Calculated properties

| Crystal | Symmetry | System | Method | Theoretical direct band gap [eV] | experimental value |
|---|---|---|---|---|---|
| LaBi$_2$O$_4$Cl | P4/mmm, tetragonal | - | PBE0@PBE | 3.418 | LaBi2O4Cl (P21/c): band gap = 2.79 eV (powder, optical absorption edge) |
| ordered Mg$_{0.5}$Zn$_{0.5}$Te | R3m, rhombohedral | - | PBE0@PBE | 2.901 | - |
| zinc-blende Si$_{0.5}$Ge$_{0.5}$ | - | (001)-plane biaxial strain: +1.5% | GW (G0W0@PBE) | 1.803 | - |
| InGaSe2 | - | sheet | PBE | 1.563 | - |
| InGa$_3$Al$_2$N$_6$ | P3m1, trigonal | (0001)-plane biaxial strain: -2.25% | HSE06@PBE | 2.088 | - |
| cubic InP | F$\bar{4}$3m, cubic | (001)-plane biaxial strain: +1% | GW (G0W0@PBE) | 0.899 | unstrained InP (sphalerite, F-43m): band gap = 1.35 eV (at Γ) |
| HfGeO$_4$ | P$\bar{4}$m2, tetragonal | same cell size and shape as HfTiO$_4$ | GW (G0W0@PBE) | 1.814 | - |
| Pb2HfTiO6 | Fm-3m | - | HSE03 | 3.415 | - |